{"compound": "BaCrRuH₇", "space_group": "P4₂/mmc", "method": "r2SCAN meta-GGA", "cell volume per atom [Å3/atom]": 11.2}
{"compound": "Rb₂IrCl₆", "space_group": "Fm3̄m", "method": "r2SCAN+rVV10", "cell volume per atom [Å3/atom]": 25.9}
{"compound": "CuNb₂S₄", "space_group": "P3m1", "method": "r2SCAN+rVV10", "cell volume per atom [Å3/atom]": 17.8}
{"compound": "NH4VHCl2", "space_group": "Cmcm", "method": "r2SCAN+rVV10", "cell volume per atom [Å3/atom]": 11.8}
{"compound": "BaCu₂O₄", "space_group": "P4₂/mmc", "system": "NM calculation", "method": "r2SCAN+rVV10", "cell volume per atom [Å3/atom]": 16.6}
{"compound": "Sc₈ZrTe", "space_group": "Cmc2₁", "method": "DFT (PBEsol)", "cell volume per atom [Å3/atom]": 23.2}
{"compound": "Ta₂O₃I₄", "space_group": "R3", "method": "r2SCAN meta-GGA", "cell volume per atom [Å3/atom]": 33.3}
{"compound": "NaCl-type CaTe", "method": "HSEsol", "cell volume per atom [Å3/atom]": 31.5, "measured": "volume = 31.93 Å³/atom (diffraction)"}
{"compound": "spinel MgSc₂Se₄", "space_group": "Fd3̄m", "method": "DFT (PBE)", "cell volume per atom [Å3/atom]": 25.3}
{"compound": "U₂PN", "space_group": "C2/m", "method": "r2SCAN+rVV10", "cell volume per atom [Å3/atom]": 18.0}
{"compound": "RbI", "space_group": "F4̄3m", "method": "r2SCAN meta-GGA", "cell volume per atom [Å3/atom]": 71.3, "measured": "RbI (Fm-3m): volume = 49.47 Å³/atom (diffraction)"}
{"compound": "AgBiOI2", "space_group": "P21/m", "method": "r2SCAN+rVV10", "cell volume per atom [Å3/atom]": 27.7}
{"compound": "MgAlBO₄", "space_group": "Pnma", "method": "PBE0", "cell volume per atom [Å3/atom]": 8.6, "measured": "volume = 8.66 Å³/atom (diffraction)"}
{"compound": "NaBeN", "space_group": "Cmce", "method": "r2SCAN+rVV10", "cell volume per atom [Å3/atom]": 10.7}
{"compound": "Na₃Se", "space_group": "Pm3̄m", "method": "DFT (PBE)", "cell volume per atom [Å3/atom]": 25.1}
{"compound": "CsY2Au2", "space_group": "I4/mmm", "method": "DFT (PBE)", "cell volume per atom [Å3/atom]": 40.5}
{"compound": "Ca2ThTe4", "space_group": "C2/m", "method": "r2SCAN+rVV10", "cell volume per atom [Å3/atom]": 36.2}
{"compound": "Ra₂LuBiO₆", "space_group": "Fm3̄m", "method": "r2SCAN meta-GGA", "cell volume per atom [Å3/atom]": 16.0}
{"compound": "MgNi₂TeO₆", "space_group": "R3", "method": "r2SCAN+U", "cell volume per atom [Å3/atom]": 10.5}
{"compound": "HoCo₄B₄", "space_group": "P4₂/nmc", "method": "DFT (PBE)", "cell volume per atom [Å3/atom]": 9.7}
{"compound": "K2PtP2", "space_group": "Cmcm", "method": "DFT (PBE)", "cell volume per atom [Å3/atom]": 27.3}
{"compound": "NaMn₂ScO₆", "space_group": "Pmc2₁", "method": "r2SCAN meta-GGA", "cell volume per atom [Å3/atom]": 9.6}
{"compound": "RbLaS₂", "space_group": "R3̄m", "method": "HSE06 hybrid DFT", "cell volume per atom [Å3/atom]": 30.8, "measured": "volume = 30.54 Å³/atom (293 K, diffraction)"}
{"compound": "Sm₂VRh₃Si₄", "space_group": "C222", "method": "r2SCAN meta-GGA", "cell volume per atom [Å3/atom]": 16.9}